First-principles data

At the r2SCAN level, KCrGeS3 (P21/m) shows a Nv at room temperature of 4.6e+19 per cm³, a VB1–VB2 splitting in the spin channel of the VBM of 0.91 eV and a separation of the valence-band edges of the two spin channels of 0.13 eV.
At the r2SCAN level, Pm4N2S3 (C2/m) shows a mean Pm Bader volume of 18.9 Å³, a mean N Bader volume of 19.1 Å³ and a mean S Bader volume of 32.1 Å³.
At the r2SCAN level, Sc6SeS5 (C2/m) shows a reflectance dip wavelength of 400 nm and a reflectance at the dip of 4 %.
At the r2SCAN level, La8Sn5Sb (I-4) shows a distance between the nearest lanthanum and tin atoms of 3.25 Å and a distance between the nearest lanthanum and antimony atoms of 3.27 Å.
At the r2SCAN level, La3GdN4 (P1) shows a calculated band gap of 0.99 eV.
At the HSE06 level, MgAl2TiO6 (R3) shows a calculated band gap of 5.24 eV.
According to r2SCAN, Au3Cd5 (I4/mcm) has a V/N of 19.8 Å³ per atom. Experimentally, it has a volume of 19.25 Å³/atom (diffraction).
At the r2SCAN level, Mn3B2 (P4/mbm) shows a Vzz at the B nucleus of -0.23 ×10²¹ V/m², a (Vxx − Vyy)/Vzz at the B site of 0.25, a magnitude of e²qQ/h at the B site of 0.226 MHz and a highest nuclear quadrupole resonance frequency of boron of 0.114 MHz.
According to r2SCAN, SrY2Ir2 (I4/mmm) has a modulus of rigidity (G) of 27.3 GPa, a modulus of elasticity in tension of 73.8 GPa, a Poisson's ratio of 0.35, a calculated density of 8.39 g/cm3, a bulk modulus (K) of 80.8 GPa and an elastic anisotropy (universal index) of 0.63.
At the r2SCAN level, Sc4PdPt3 (P4/mmm) shows a C11 of 208 GPa, a C12 of 103 GPa, a C13 of 120 GPa, a C33 of 192 GPa, a C44 of 52.0 GPa and a C66 of 33.7 GPa.
According to r2SCAN+rVV10, K3UV2Se6 (C2/m) has a ΔEf of -1.40 eV atom⁻¹.
At the r2SCAN level, CaY2Ni4Al2 (C2/m) shows a bare Drude plasma energy of 3.50 eV, a smallest principal Drude plasma energy ħω_p of 2.41 eV, a ħω of the lowest plasmon of 13.33 eV, a Q_LSP (−ε′/ε″) at 633 nm of 0.23, an absorptance averaged over the solar spectrum in the opaque limit of 39 % and a visible light transmittance of a 10 nm film of 31 %.